{"formula": "orthorhombic Mg2Zn2TeSe3", "sg": "Fmm2", "xc": "HSEsol", "ΔEf [eV per atom]": -1.02}
{"formula": "orthorhombic K2CuBr2Cl2", "sg": "Cmmm", "xc": "r²SCAN+rVV10", "ΔEf [eV per atom]": -1.48}
{"formula": "Ac3BiSe3", "sg": "C2", "xc": "r²SCAN+rVV10", "ΔEf [eV per atom]": -2.06}
{"formula": "orthorhombic Ba4SbI5", "sg": "Immm", "xc": "r²SCAN+rVV10", "ΔEf [eV per atom]": -1.84}
{"formula": "rhombohedral lithium manganese aluminum oxide LiMn2AlO6", "sg": "R3", "xc": "r²SCAN+U", "ΔEf [eV per atom]": -2.33}
{"formula": "tetragonal lithium telluride Li2Te", "sg": "P4/nmm", "xc": "HSEsol", "ΔEf [eV per atom]": -1.12, "measured": "Li2Te (Fm-3m): formation enthalpy = -85 kcal/mol (298 K)"}
{"formula": "hexagonal samarium rhodium boride SmRh3B2", "sg": "P6/mmm", "xc": "r2SCAN meta-GGA", "ΔEf [eV per atom]": -0.75}
{"formula": "tetragonal sodium aluminum sulfide NaAlS2", "sg": "I4/mcm", "xc": "HSEsol", "ΔEf [eV per atom]": -1.32}
{"formula": "triclinic Mn2OF3", "sg": "P-1", "xc": "r²SCAN+U", "ΔEf [eV per atom]": -2.59}
{"formula": "hexagonal vanadium silicide V5Si3", "sg": "P6_3/mcm", "xc": "r2SCAN meta-GGA", "ΔEf [eV per atom]": -0.58, "measured": "V5Si3 (tetragonal, I4/mcm): formation enthalpy = -462.6 kJ/mol"}
{"formula": "triclinic sodium thallium manganese oxide Na2Tl3MnO4", "sg": "P1", "xc": "r2SCAN meta-GGA", "ΔEf [eV per atom]": -1.21}
{"formula": "rhombohedral CuFe3Sb2O8", "sg": "R-3m", "xc": "r2SCAN meta-GGA", "ΔEf [eV per atom]": -1.38}
{"formula": "cubic iron chromium telluride FeCrTe", "sg": "F-43m", "xc": "DFT (PBEsol)", "ΔEf [eV per atom]": 0.14}
{"formula": "Cs3Fe2W9O30", "sg": "Cm", "xc": "r²SCAN+U", "ΔEf [eV per atom]": -2.18}
{"formula": "monoclinic potassium bismuth platinum oxide KBiPt2O6", "sg": "Cm", "xc": "r²SCAN+rVV10", "ΔEf [eV per atom]": -0.94}
{"formula": "tetragonal Cs2MnCl4F2", "sg": "I4/mmm", "xc": "r²SCAN+U+rVV10", "ΔEf [eV per atom]": -2.09}
{"formula": "monoclinic Sr2CoSi2O7", "sg": "C2/c", "xc": "r²SCAN+U", "ΔEf [eV per atom]": -2.99}
{"formula": "tetragonal Ba-Zn-Sn compound BaZn2Sn2", "sg": "P4/nmm", "xc": "r2SCAN meta-GGA", "ΔEf [eV per atom]": -0.47}
{"formula": "triclinic TaI3Br2", "sg": "P-1", "xc": "r²SCAN+rVV10", "ΔEf [eV per atom]": -0.73}
{"formula": "tetragonal hafnium tantalum carbide Hf2Ta3C5", "sg": "I4/mmm", "xc": "r2SCAN meta-GGA", "ΔEf [eV per atom]": -0.86}
{"formula": "monoclinic barium copper palladium oxide Ba2CuPdO4", "sg": "C2/m", "xc": "r²SCAN+rVV10", "ΔEf [eV per atom]": -1.88}
{"formula": "Mg3Bi2", "sg": "Ia-3", "case": "no spin", "xc": "r2SCAN meta-GGA", "ΔEf [eV per atom]": -0.33, "measured": "Mg3Bi2 (P-3m1): formation enthalpy = -150 kJ/mol (298 K, thermochemical tables)"}
{"formula": "trigonal strontium plutonium oxide SrPu2O6", "sg": "P3_112", "xc": "r2SCAN meta-GGA", "ΔEf [eV per atom]": -3.13}
{"formula": "tetragonal Rb2PdI4Br2", "sg": "I4/mmm", "xc": "HSEsol", "ΔEf [eV per atom]": -0.93}
{"formula": "hexagonal ytterbium scandium arsenide YbScAs", "sg": "P-62m", "xc": "r2SCAN meta-GGA", "ΔEf [eV per atom]": -1.08}
{"formula": "orthorhombic lanthanum cobalt oxide La4Co3O10", "sg": "Fmm2", "xc": "r²SCAN+U", "ΔEf [eV per atom]": -2.73}
{"formula": "PaOF3", "sg": "Cmcm", "xc": "r²SCAN+rVV10", "ΔEf [eV per atom]": -3.95}
{"formula": "monoclinic barium strontium tungsten oxide Ba2SrWO6", "sg": "C2/m", "xc": "DFT (PBEsol)", "ΔEf [eV per atom]": -2.83}
{"formula": "cubic Zr-Pd-Cd compound ZrPd2Cd", "sg": "Fm-3m", "xc": "r2SCAN meta-GGA", "ΔEf [eV per atom]": -0.62}
{"formula": "monoclinic lanthanum iodide La2I5", "sg": "P2_1/m", "xc": "r²SCAN+rVV10", "ΔEf [eV per atom]": -1.73}
{"formula": "KLi2AlF6", "sg": "P63/m", "xc": "r2SCAN meta-GGA", "ΔEf [eV per atom]": -3.46}
{"formula": "MnCo2", "sg": "I4/mmm", "xc": "r2SCAN meta-GGA", "ΔEf [eV per atom]": -0.14}